Within PET-OMat-S (machine-learned potential), RuNiPt2 [Fm-3m] (on the lattice of RuNiAl2) is found to have an elastic stiffness c11 of 232.1 GPa, an elastic stiffness c12 of 478.6 GPa and an elastic stiffness c44 of 191.4 GPa.
Within MACE-MPA-0+D3(BJ) (machine-learned potential), AgAlSe2 [P3m1, no. 156] (same cell size and shape as AgAlS2) is found to have a wavenumber of the lowest-lying optical phonon at the Brillouin zone centre (negative if imaginary) of 63.44 cm-1.
Hg3PbTe4 [P-43m, no. 215] was studied in revTPSS, where its average volume per atom equals 38.7 Å³ per atom.
When BrCu (F-43m) at ambient pressure is measured, the volume is 23.09 Å³/atom (diffraction). γ-BrCu (under 1 GPa) was studied in MS0, where its average volume per atom equals 22.1 Å³ per atom.
Na2TlBiI6 [R3] was studied in DFT-PBEsol, where its average volume per atom equals 40.7 Å³ per atom.
Within DFT-HSE06, CuHfN2 [P3m1, no. 156] is found to have a calculated band-gap energy of 0.00 eV.
Within rMS-RPBEl, Al6AsN5 [P31m, no. 157] (remark: doubtful: it includes the strain energy of another functional's geometry) is found to have an enthalpy of mixing ΔH_mix from the P63mc end members AlN and AlAs of 165.7 meV atom⁻¹.
As3Ga4Sb [Cm, no. 8] was studied in optPBE-vdW, where its enthalpy of mixing ΔH_mix from the P63mc end members GaAs and GaSb equals 24.20 meV atom⁻¹.
Al3Hf2Ni [R-3m, no. 166] was studied in DFT (LDA), where its average volume per atom equals 15.5 Å³ per atom.
Within MACE-MPA-0 (machine-learned potential), AgCu2SbTe4 [I-42m, no. 121] (+0.75% biaxial strain parallel to (110)) (remark: without LO-TO splitting) is found to have a highest Γ-point phonon frequency of 153 cm-1.
Within DFT-r2SCAN, MgO2Zn [I41/amd, no. 141] (under 5 GPa) is found to have an average lattice thermal conductivity at 300 K of 21.19 W/mK, a 300 K lattice thermal conductivity (LTC) transverse to the c axis of 22.01 W/mK, a κph ∥ c at 300 K of 19.55 W/mK and an isotopically pure lattice thermal conductivity κ_pure at 300 K, averaged over x, y and z of 21.56 W/mK.
Cd2OTe [P3m1, no. 156] (under 1 GPa) was studied in DFT-r2SCAN, where its unit-cell edge length a equals 3.993 angstrom, its unit-cell parameter c equals 6.941 angstrom, its ρ equals 6.383 g/cc, its mean nearest-neighbour distance equals 2.349 angstrom and its average Te-site bond length (4 nearest neighbors) equals 2.775 angstrom.
Experiment gives unstrained AlPt (cubic chiral B20 (FeSi type), P213) a band gap of 0 eV (metallic, no gap). Within DFT-HSE06, B20 AlPt [P213, no. 198] (under uniaxial strain of +1.2% in the [111] direction) is found to have a calculated band-gap energy of 0.00 eV.
As measured, BiO4P (P21/c) at ambient pressure has a band gap of 3.87 eV (powder, diffuse reflectance). BiO4P [Cmcm, no. 63] (under 6 GPa) was studied in MVS, where its calculated band-gap energy equals 4.57 eV.
Within DFT-HSE06, Ba2BiCs2Sb [P-4m2, no. 115] is found to have a ρ of 4.478 g/cc, a mean nearest-neighbour distance of 3.736 angstrom, a unit-cell edge length a of 6.112 angstrom, a unit-cell parameter c of 17.30 angstrom and an average Cs-site bond length (4 nearest neighbors) of 3.744 angstrom.
Mg3CdO4 [P3m1] was studied in vdW-DF3-opt1, where its calculated lowest direct bandgap equals 1.220 eV.